DFT results

Compound	Symmetry	System	Method	Remark	Result	experiment
Al5NiTiW	P2, no. 3	-	LAK	-	calculated VBM–CBM gap 0.0 eV	-
MnTa4	I4/m, no. 87	on the lattice of Ta4Mo	optB86b-vdW	-	electronic DOS in a window of about ±0.2 eV centered on the Fermi energy 0.938 states/eV per atom	-
L12 TiPt3	Pm-3m	-0.5% uniaxial strain along [001]	r2SCAN meta-GGA	-	average Fermi velocity 2.668 10⁵ m/s; strain energy Es 0.236 meV per atom; σ (uniaxial, tension positive) -1.099 GPa	-
SiHBr3	P63	at 2 GPa	HSE06+D3	without LO-TO splitting	maximum zone-center phonon frequency (no LO-TO splitting) 2350 cm^-1	-
NaCl-type tin monosulfide	-	-	LC-ωPBE	-	V/N 24 Å³/atom	volume = 24.39 Å³/atom (diffraction)
BaNdO5V2	P4/mmm, no. 123	-	r2SCAN meta-GGA	doubtful: the run may have ended in a false, metastable or unconverged electronic or spin state	net spin moment 0.8 μB/atom	-
Sc6SnTe10	R-3m, no. 166	-1.5% biaxial strain in the (0001) plane	r²SCAN+D3(BJ)	-	V/N 30 Å³/atom	-
CoCu2GaSe4	Fmm2, no. 42	spins up-up-down	DFT-LDA	-	net spin moment 0.1 μB/atom	-
CsZn4Sb2As	P4/mmm	-	PET-OMat-S (machine-learned potential)	without LO-TO splitting	maximum zone-center phonon frequency (no LO-TO splitting) 177 cm^-1	-
O3Sr4	R-3m, no. 166	at 4 GPa	HSE06 hybrid DFT	-	calculated VBM–CBM gap 0.0 eV	-
Cu8Ga	I4/mmm	-1% uniaxial strain along [001]	r2SCAN meta-GGA	-	calculated VBM–CBM gap 0.0 eV	-
Al2GeSnSr3	Imm2, no. 44	-	DFT (PBEsol)	-	V/N 29 Å³/atom	-
CuF6Pt	P-1, no. 2	-	DFT (PBEsol)	-	V/N 12 Å³/atom	volume = 12.28 Å³/atom (diffraction)
Al4NiPtRu2	P4mm, no. 99	-	HSE06 hybrid DFT	-	bulk modulus B 202 GPa	-
NiCr2S4	C2/m	-	DFT (PBEsol)	-	net spin moment 0.6 μB/atom	-
V7Mo2	C2/m	+0.75% biaxial strain in the (100) plane	r2SCAN meta-GGA	-	maximum distance from Mo to its first-shell neighbors 2.638 Å; strain component in the direction normal to (100) -0.695 %	-
hcp tantalum	-	-	OFR2	-	electronic DOS in a window of about ±0.2 eV centered on the Fermi energy 1.248 states/eV per atom; average Fermi velocity 4.964 10⁵ m/s; structural energy difference relative to the Pm-3n form 261.9 meV per atom	-
Mo3Nb4V2	P-3m1, no. 164	+1% biaxial strain in the (0001) plane	SevenNet-l3i5 (machine-learned potential)	-	strain energy Es 1.374 meV per atom; average of the two in-plane principal stresses (tension taken as positive) 1.352 GPa	-
Na2CdSiSeS3	Cmm2	-	DFT (PBEsol)	-	heat of formation -0.9 eV/atom	-
La2SSb2Sc4	Cm, no. 8	on the lattice of La2Sc4As2S	r2SCAN meta-GGA	-	electronic DOS in a window of about ±0.2 eV centered on the Fermi energy 0.859 states/eV per atom	-
C4H8N2O2Se	P-1, no. 2	-	PBEsol+D3(BJ)	doubtful: the cell may not be fully relaxed	hole conductivity effective mass (directional harmonic mean) 4.059 m_0	-
Ni2PdY4Zn	R-3m, no. 166	-	PBEsol+DMFT	-	largest screened d-shell local moment in the paramagnetic phase 0.098 Bohr magnetons; max. d-shell μ_inst 1.016 Bohr magnetons; quasiparticle mass enhancement factor m*/mb 1.150	-
wurtzite mercury selenide	P6_3mc, no. 186	-	DFT (PBEsol)	-	c44 11.71 GPa; Poisson's ratio (Hill) 0.381; isotropic aggregate VP 2.998 km s⁻¹; transverse elastic wave velocity in the polycrystal 1.317 km s⁻¹; elastic-constant Debye temperature TD 144.0 K	HgSe (F-43m): Poisson's ratio = 0.361 (isotropic average of measured elastic constants), Debye temperature = 151 K (from elastic constants, 10 MHz pulse-echo elastic constants)
AgNi4Se8	F-43m, no. 216	+1.6% uniaxial strain along [111]	r2SCAN meta-GGA	-	V/N 20 Å³/atom	-
GaNi4Pt4	I4/mmm, no. 139	-	DFT (PBEsol)	without LO-TO splitting	maximum zone-center phonon frequency (no LO-TO splitting) 253 cm^-1	-
C6Mo2Si3V	P3m1, no. 156	+3% uniaxial strain along [1-100]	r2SCAN meta-GGA	-	electronic DOS in a window of about ±0.4 eV centered on the Fermi energy 0.296 states/eV per atom; strain energy Es 9.523 meV per atom; σ (uniaxial, tension positive) 8.892 GPa	-
AsCaFePRh	Imm2, no. 44	+2.25% shear strain between [010] and [001]	mBEEF	-	electronic DOS in a window of about ±0.2 eV centered on the Fermi energy 0.378 states/eV per atom; strain energy Es 0.892 meV per atom; τ_shear 0.774 GPa	-
SnHg2Zn3Se6	C2	-	DFT (PBEsol)	-	heat of formation -0.3 eV/atom	-
AuTl	Pnma, no. 62	-	HSE06 hybrid DFT	-	bulk modulus B 44 GPa	-
MoNi7	Fm-3m, no. 225	-	DFT-LDA	doubtful	heat of formation 0.0 eV/atom	-
Cu3Nb2S8	P-3m1, no. 164	-	rVV10	-	V/N 22 Å³/atom	-
Al3In4Sb7	R3m, no. 160	R3m order with 29% unlike pairs	r2SCAN meta-GGA	-	calculated VBM–CBM gap 0.6 eV	-